Calculated properties

I substituting for Br in Na6O2BrCl (Fm-3m) (1 in 4) was studied in PBEsol, where its ΔE_sub equals 0.6 eV.
In the lab, bulk Ge0.8Si0.2 (alloy, Fd-3m) shows a band gap of 0.86 eV (single crystal). Within HSE06@PBE, monoclinic ordered Ge0.8Si0.2(001) (No. 12) (H-capped slab of thickness 16.5 Å) is found to have a theoretical energy band gap of 1.4 eV.
Within PBEsol, the (10-10) surface of MgZn5O6 (P31m) (9.7 Å film) is found to have an avg. NN distance rNN of 1.923 Å, an extent of the slab's atomic coordinates along the surface normal of 8.161 Å and a separation of the closest pair of atoms of 1.857 Å.
Within r2SCAN+D3(BJ)-ATM, a neutral sulfur interstitial in monoclinic niobium tin sulfide NbSnS4 (No. 10) (24 atoms/cell) is found to have a density of states N(E) averaged over approximately EF ± 0.4 eV of 0.302 states/eV per atom.
Neutral interstitial hydrogen in orthorhombic C (No. 69) (24-atom supercell, referenced to the pure elements) was studied in rev-vdW-DF2, where its formation enthalpy equals 1.6 eV.
Within PET-MAD-S 1.6+D3(BJ) (machine-learned potential), a substitutional ruthenium impurity at the indium site (next to 3 As and 1 P) in CuPt-ordered InP0.5As0.5 (No. 160) (substitution level 1/14) is found to have a ΔE_sub of 2.0 eV.
A neutral vacancy on the tellurium sublattice in orthorhombic silver thallium telluride AgTlTe (No. 62) (24 atoms/cell) was studied in HSE06@PBE, where its theoretical largest Eg near the Fermi energy equals 0.766 eV and its theoretical highest occupied to lowest unoccupied eigenvalue gap equals 0.766 eV.
SnPbGe2Se4 (Pm) was studied in r2SCAN+rVV10 (remark: doubtful: the cell and its end members may not have kept one structure), where its ΔH_mix relative to SnGeSe2 (P21/m) and PbGeSe2 (P21/m) equals -3.874 meV/atom.
A (001)-oriented slab of CoAl intermetallic (~12 Å thick, indexed on the ordered crystal's axes, outermost Al replaced by Ag) was studied in RPBE, where its workfunction equals 4.1 eV.
A (100)-oriented surface of tetragonal CoCu2 intermetallic (No. 139) (t_film = 3.7 Å) was studied in MEAM (force field), where its surface energy equals 1.6 J m-2.
A substitutional arsenic impurity at the tellurium site in trigonal Hf3Se4Te2 (No. 164) (substitution level 1/8) was studied in PBE+D3(BJ), where its lattice constant a equals 3.745 Å, its lattice constant c equals 18.79 Å, its ⟨d⟩ from the doped site to its 3 NNs equals 2.624 Å and its ΔV/V (per-atom volumes) equals -0.865 %.
Measurements on MgZn2O3 (alloy, P63mc) find a band gap of 3.99 eV (film, optical transmission). Within PBE, trigonal magnesium zinc oxide MgZn2O3(11-20) (No. 156) (t_film = 6.5 Å) is found to have a theoretical energy band gap of 1.8 eV.
Within PBEsol, rhombohedral Li3NbSTe3 (No. 160) is found to have an average volume per atom of 32 Å^3/atom.
Within MS2, a 2D sheet of Br3Cl3CrV (remark: doubtful) is found to have a CBM depth below vacuum of 5.1 eV.
Measurements on AlN (P63mc) find an ionisation energy of 9.5 eV (air-exposed epitaxial film, unchanged after sputter and anneal, synchrotron ARUPS). Within HSE06@PBE, the (10-10) surface of wurtzite AlN (P63mc) (8.1 Å film) is found to have an ionization energy of 6.6 eV.
trigonal Hf2MoWFe8 intermetallic (No. 156) was studied in optB88-vdW (remark: doubtful: it includes the strain energy of another functional's geometry), where its formation enthalpy equals -0.1 eV per atom.
Within PBEsol, trigonal ordered Sn0.5Si0.5C (No. 156) is found to have a lattice constant a of 3.322 Å and a lattice constant c of 10.94 Å.
Within r²SCAN, a substitutional boron impurity at the carbon site in CHf2Sn MAX phase (No. 194) (substitution level 1/8) is found to have a lattice constant a of 3.345 Å, a lattice constant c of 14.39 Å, a ⟨d⟩ from the doped site to its 6 NNs of 2.312 Å and a ΔV/V (per-atom volumes) of 0.854 %.
rhombohedral aluminum vanadium carbide AlVC2(11-20) (No. 160) (t_film = 9.8 Å) was studied in PET-MAD-S 1.6+D3(BJ) (machine-learned potential), where its surface energy equals 2.3 J m-2.
Within PBEsol, a neutral vacancy on the silicon sublattice (site 3 of 4) in monoclinic lanthanum titanium silicide LaTi3Si4 (No. 6) (32 atoms/cell) is found to have a density of states N(E) averaged over approximately EF ± 0.4 eV of 0.701 states/eV per atom.
Within PBE, Pb substituting for Hf (site 2 of 3) in Hf3CN2 (P-3m1) (16.7% Pb) is found to have a density of states N(E) averaged over approximately EF ± 0.4 eV of 0.190 states/eV per atom.
Within revPBE+D3, a neutral vacancy on the gallium sublattice in cubic spinel Ga2O4Zn (28-atom supercell, referenced to the pure elements) (remark: doubtful: it includes the strain energy of another functional's geometry) is found to have a formation enthalpy of 9.3 eV.
Within revPBE+D3(BJ), a neutral vacancy on the zinc sublattice (site 1 of 3) in trigonal ordered Cd0.25Zn0.75O (No. 156) (32 atoms/cell) (remark: doubtful: the moment doesn't fit the electron count, so bands are partly filled on this k-mesh) is found to have a cell spin magnetic moment of 1.863 μ_B and a highest spin magnetic moment among all atomic sites of 0.350 μ_B.
Within PBEsol, a (010) film of TiGe2 (about 11 Å thick, with Al for the outermost Ge) is found to have an avg. NN distance rNN of 2.588 Å, a geometric thickness (center to center of the outermost atoms) of 9.778 Å and a dNN between a substituted site and the rest of the film of 2.640 Å.
A neutral vacancy on the sulfur sublattice (site 6 of 7) in trigonal Mo3ReS7Te (No. 156) (36 atoms/cell) was studied in r2SCAN+D3(BJ), where its density of states N(E) averaged over approximately EF ± 0.4 eV equals 0.243 states/eV per atom.
β-N4Si3(0001) (t_film = 5.8 Å) was studied in PBE+D3(BJ), where its ionization energy equals 6.2 eV.
A (010)-oriented slab of ordered Hf0.5Ti0.5Si (thickness t ≈ 10 Å (ordered-cell indices)) was studied in PBEsol, where its workfunction equals 4.0 eV.
A neutral titanium antisite on the molybdenum site in hexagonal lanthanum titanium molybdenum nitride La2TiMoN4 (No. 187) (32-atom supercell, referenced to the pure elements) was studied in PBEsol, where its formation enthalpy equals -2.1 eV.
Within optB86b-vdW, rhombohedral CNNbTi(11-20) (No. 160) (t_film = 9.3 Å) is found to have a density of states N(E) averaged over approximately EF ± 0.2 eV of 0.381 states/eV per atom.
Within PET-OMat-S (machine-learned potential), triclinic Al3B2InN6 (No. 1) is found to have an incompressibility of 170 GPa.
monoclinic S2Se3Sn3Te (No. 8) was studied in optB88-vdW (remark: doubtful), where its density of states N(E) averaged over approximately EF ± 0.2 eV equals 0.106 states/eV per atom.
orthorhombic cadmium indium selenide CdIn2Se4 (No. 39) was studied in PBEsol, where its formation enthalpy equals -0.5 eV per atom.